| formula | space group | system | method | remark | result | experiment |
|---|---|---|---|---|---|---|
| NiIn6Bi2 | P-62m | (10-10) surface, 13.8 Å film | HISS | - | density of states within about 0.2 eV of the Fermi energy 0.331 states/eV per atom | - |
| Sr₂Pd₃AuSnGe₃ | Cm | - | HSE06 hybrid DFT | - | density of states within about 0.4 eV of the Fermi energy 0.386 states/eV per atom | - |
| Y₃Pt₈Cu intermetallic | P1 | - | HSE03 | - | density of states within about 0.4 eV of the Fermi energy 0.464 states/eV per atom | - |
| Ir8Pd | I4/mmm | - | PET-MAD-S 1.6 (machine-learned potential) | - | cell volume per atom 14.3 Å^3/atom | - |
| Pb₄SnSe₄Te | Cm | - | HSE06 hybrid DFT | - | calculated minimum direct energy gap 0.639 eV | Pb4SnSe4Te (alloy, Fm-3m): band gap 0.14 eV (300 K, handbook value) |
| Ti₆PtTe₂ (titanium platinum telluride) | P6̄2m | (101̄0) face, slab thickness = 12.5 Å | r2SCAN+SOC | - | workfunction 3.77 eV | - |
| Pd₂Ge (palladium germanide) | P31m | Sb atom occupying a Ge lattice site (site 2 of 2), substitution level 1/9 | HSE06 hybrid DFT | doubtful: it includes the strain energy of another functional's geometry | substitution energy E_sub 0.12 eV | - |
| L12 FePd3 | Pm-3m | (311) surface, 6.9 Å film | r2SCAN meta-GGA | - | magnetization M 1.12 μB/atom | - |
| CoPd5Cu6Sn4 | Fmmm | - | DFT (PBEsol) | - | average distance from Pd to its 12 nearest neighbors 2.743 angstrom | - |
| SrRu₂GeAs | I4mm | (100) face, slab thickness = 4.2 Å | HSE06 hybrid DFT | - | workfunction 4.02 eV | - |
| wolframite-type NiMoO4 | P2/c | - | r2SCAN meta-GGA | not the ground state | calculated bandgap 1.33 eV | band gap 1.7 eV (polycrystal, 295 K, optical reflectance edge) |
| Mg₂HgZnSe₃S | Cm | - | PET-OMat-S (machine-learned potential) | - | G_Hill 18.38 GPa; E_Hill 48.97 GPa; largest normal-mode wavenumber at the simulation cell's Brillouin-zone center 317.0 cm^-1; mixing energy relative to Mg₂HgZnSe₄ and Mg₂HgZnS₄ in the I4̄2m structure 3.413 meV/atom; ν (Hill average) 0.332; polycrystalline longitudinal elastic wave velocity vl 3.960 km s⁻¹ | - |
| V₄GeSiN₂ | P6̄m2 | (112̄0) face, slab thickness = 5.9 Å | r2SCAN+D3(BJ)-ATM+SOC | - | workfunction 4.26 eV | - |
| Pd₅Al₆ intermetallic | C2/m | Si atom occupying an Al lattice site (12-fold site), substitution level 1/30 | DFT (PBEsol) | - | substitution energy E_sub 0.78 eV | - |
| Sc₅O₂ (scandium oxide) | P1̄ | Mo atom occupying a Sc lattice site (site 3 of 3), substitution level 1/20 | DFT (PBEsol) | - | substitution energy E_sub 1.48 eV | - |
| BaCu₂Sb₂ (barium copper antimonide) | P4/nmm | (100) face, slab thickness = 9.3 Å | r2SCAN meta-GGA | - | average nearest-neighbor distance ⟨dNN⟩ 2.766 angstrom; vertical distance between the film's topmost and bottommost nuclei 7.334 angstrom; shortest interatomic distance d_min 2.568 angstrom | - |
| ScGeSbTe₄ | Cm | - | HSE06 hybrid DFT | - | formation energy -0.47 eV atom⁻¹ | - |
| PbBi2TeSe3 | P2/m | - | DFT-LDA | - | calculated bandgap 0.30 eV | - |
| MgCu₂Zn₁₀ intermetallic | P1̄ | neutral Mg-on-Cu antisite, 26-atom simulation cell | r2SCAN meta-GGA | - | average nearest-neighbor outward relaxation at the defect site 0.097 angstrom; largest displacement of a host atom 0.183 angstrom | - |
| Hg₅SeTe₄ | Cm | Au atom occupying a Hg lattice site (site 5 of 5), substitution level 1/15 | HSE06 hybrid DFT | doubtful: it includes the strain energy of another functional's geometry | substitution energy E_sub 0.82 eV | - |
| Ca₅Zn₃ intermetallic | Fmmm | Ni atom occupying a Zn lattice site (8-fold site), substitution level 1/12 | PET-OMat-S (machine-learned potential) | - | substitution energy E_sub 0.55 eV | - |
| Zr3GeN | Cmcm | Hf substituting for Zr (14-fold site), 1 in 18 | DFT (PBEsol) | - | substitution energy E_sub 0.11 eV | - |
| SrCuZnGe2 | - | (100) film, about 9 Å thick (on the ordered crystal's own axes) | HSE06 hybrid DFT | - | calculated bandgap 0.00 eV | - |
| TaNi₆Cu₅ intermetallic | P2/m | neutral Cu vacancy (next to 3 Cu, 8 Ni and 1 Ta), pure-element reservoirs, 24-atom supercell | PET-OMat-S (machine-learned potential) | - | formation energy 1.68 eV | - |
| Zr2InAl | I-4m2 | (100) surface, 4.1 Å film | HSE06 hybrid DFT | - | workfunction 3.72 eV | - |
| Hf₆InPb intermetallic | P6̄m2 | - | HSE06 hybrid DFT | doubtful: it includes the strain energy of another functional's geometry | mixing energy relative to Hf₃In and Hf₃Pb in the P63/mmc structure -8.525 meV/atom | - |
| Ti₃Nb₂C₄ (titanium niobium carbide) | C2/m | Si atom occupying a C lattice site (next to 1 Nb and 5 Ti), substitution level 1/12 | r2SCAN meta-GGA | - | density of states within about 0.4 eV of the Fermi energy 0.358 states/eV per atom | - |
| Zr₆AlAs₂ (zirconium aluminum arsenide) | - | (10-10) film, thickness ≈ 13 Å, indices referred to the ordered cell, Hf substituted for the outermost Zr | DFT (PBEsol) | - | average nearest-neighbor distance ⟨dNN⟩ 2.754 angstrom; z_max − z_min of the atomic positions 10.85 angstrom; separation between a replacement atom and the closest atom in the rest of the thin film 2.791 angstrom | - |
| TiVCoAl intermetallic | - | (110) film, about 8 Å thick, with gallium in place of the outermost aluminum | DFT (PBEsol) | - | workfunction 4.45 eV | - |
| Ba₂CrO₃F | P4/nmm | (100) face, slab thickness = 7.9 Å | r2SCAN+rVV10 | doubtful: it includes the strain energy of another functional's geometry | γ_surf 1.07 J m-2 | - |
| Sr₂Pd₃CuSb₄ (strontium palladium copper antimonide) | P4̄m2 | Sn atom occupying a Sb lattice site (site 3 of 3), substitution level 1/16 | r2SCAN meta-GGA | - | substitution energy E_sub 0.47 eV | - |
| Hf2FeCu | Fm-3m | - | r2SCAN+rVV10 | - | density of states within about 0.4 eV of the Fermi energy 0.672 states/eV per atom; spin polarisation near the Fermi level -6.91 %; highest spin moment of any atom 1.526 μ_B | - |